DFT results

When KLiPdF6 in P312 is calculated with SevenNet-0 (machine-learned potential), the volume is 15.7 A^3/atom.
We ran hybrid DFT (HSE06) on CdZn3S3Te in P3m1 (P = 1 GPa) and found that its relative volume variation is -1.573 %.
We ran DFT (r2SCAN) on barium nickelate in P63mc (uniaxial strain ε = +2.4% along [1-100]) (remark: doubtful) and found that its volume is 13.4 A^3/atom. In the lab, unstrained BaNiO3 (P63mc) shows a volume of 13.20 Å³/atom (diffraction).
When Sr2PtSe in R-3m is calculated with WC, the calculated direct gap E_g,dir is 1.239 eV.
We ran DFT (LDA) on B2Si3GeP2 in C2 and found that its volume is 15.1 A^3/atom.
When Ca3ZnN2O in P4/mmm is calculated with DFT (PBEsol), the calculated E_g is 0.49 eV.
We ran rev-vdW-DF2 on Li2Ca2Br3Cl3 in P1 and found that its mixing energy relative to LiCaCl3 and LiCaBr3 in the R3c structure is 7.294 meV per atom.
We ran hybrid DFT (HSE06) on ordered Sc0.5Ga0.5N in P3m1 (uniaxial strain ε = -4.5% along [1-100]) and found that its calculated E_g is 3.40 eV.
When L12 Ni3Fe ((001) in-plane biaxial strain of +2.4%, no out-of-plane cell relaxation) is calculated with hybrid DFT (HSE06) (remark: without LO-TO splitting), the maximum zone-center phonon frequency (no LO-TO splitting) is 280 cm-1.
We ran hybrid DFT (HSE06) on ordered VW0.5Mo0.5 in Fm-3m (P = 1.5 GPa) and found that its lowest zone-center optical phonon frequency (negative if imaginary) is 186.7 cm-1.
We ran SevenNet-0 (machine-learned potential) on Ni8AgAu in P2/m and found that its volume is 12.4 A^3/atom.
When KLuTe2 in R-3m is calculated with DFT (PBEsol), the compression modulus is 31 GPa.
When In2Al2Sb3As in R3m is calculated with MACE-MPA-0 (machine-learned potential), the compression modulus is 46 GPa.
We ran mBEEF on NaCuF2 in R-3m and found that its formation energy from the elements is -2.14 eV atom⁻¹.
When BeZnSe2 in P-4m2 (uniaxial strain ε = +2% along [001]) is calculated with PBEsol on HSE06 bands+SOC (remark: doubtful), the μ_n (directional avg., T = 300 K) is 456.0 cm²/Vs, the μ_n (∥ stress, 300 K) is 415.6 cm²/Vs, the average electron mobility perpendicular to the stress at room temperature is 476.2 cm²/Vs, the hole mobility at room temperature averaged over x, y and z is 130.3 cm²/Vs, the μ_h along the stress axis at room temperature is 105.9 cm²/Vs and the μ_p (⊥ stress, avg., 300 K) is 142.5 cm²/Vs.
When InGaAl4N3P3 in Cm (uniaxial strain ε = +1.5% along [100]) is calculated with r²SCAN-L, the calculated direct gap E_g,dir is 0.535 eV.
When Fr2KInH2F4 in I4/mmm is calculated with DFT (r2SCAN) (remark: without LO-TO splitting), the maximum zone-center phonon frequency (no LO-TO splitting) is 1673 cm-1.
When Al2Se3 in Imm2 is calculated with DFT (PBEsol), the θ_D from the mean sound velocity is 255.1 K.
When KPt2P2 in I4/mmm is calculated with DFT (r2SCAN), the DOS near E_F (about ±0.2 eV) is 0.401 states/eV per atom, the intraband plasma frequency ω_p (isotropic average) is 5.378 eV, the in-plane Drude plasma frequency is 6.543 eV, the c-axis Drude plasma frequency is 1.078 eV, the product of resistivity and electron mean free path, averaged over directions is 13.37 10⁻¹⁶ Ω m² and the ab-plane ρ × λ is 9.033 10⁻¹⁶ Ω m².
When Mg3Hg3Zn2O8 in P4mm is calculated with DFT (PBEsol), the volume is 11.7 A^3/atom.
When InPS3 in Immm is calculated with DFT (PBEsol), the volume is 22.6 A^3/atom.
When Ga2SiSe in I-42d (biaxial ε_∥ = +1%, (100) plane) is calculated with TASK, the calculated E_g is 1.83 eV.
We ran SCAN on HfAuSn in F-43m and found that its formation energy from the elements is -0.45 eV atom⁻¹.
We ran optB86b-vdW on tetragonal platinum(II) sulfide (biaxial ε_∥ = -1.6%, (110) plane) and found that its strain energy per atom is 4.048 meV per atom and its mean biaxial stress (tension positive) is -2.137 GPa.
When Ga5NAs4 in R3m is calculated with DFT (PBEsol) (remark: without LO-TO splitting), the maximum zone-center phonon frequency (no LO-TO splitting) is 570 cm-1.
We ran SCAN on FeCoNi2 in P4/mmm (biaxial ε_∥ = -2%, (001) plane) and found that its calculated E_g is 0.00 eV.
When TiNi5Al4 in P4/mmm is calculated with r²SCAN+rVV10, the DOS near E_F (about ±0.2 eV) is 0.622 states/eV per atom.
When NaAlSnTe4 in I-4 is calculated with DFT (PBEsol), the m_e* is 0.42 m0.
When molybdenum dinitride in P63/mmc (P = 2.5 GPa) is calculated with DFT (r2SCAN), the relative volume variation is -0.728 %.
When PoGa2S4 in I4/m (biaxial ε_∥ = +3.6%, (001) plane) is calculated with DFT (PBEsol), the static k value is 13.0.
We ran HSE06+D3 on SbOCl in P4/nmm and found that its calculated direct gap E_g,dir is 3.837 eV.
We ran optB88-vdW on Ag2Ga2S3Se in R3m (remark: doubtful: it includes the strain energy of another functional's geometry) and found that its formation energy from the elements is -0.18 eV atom⁻¹.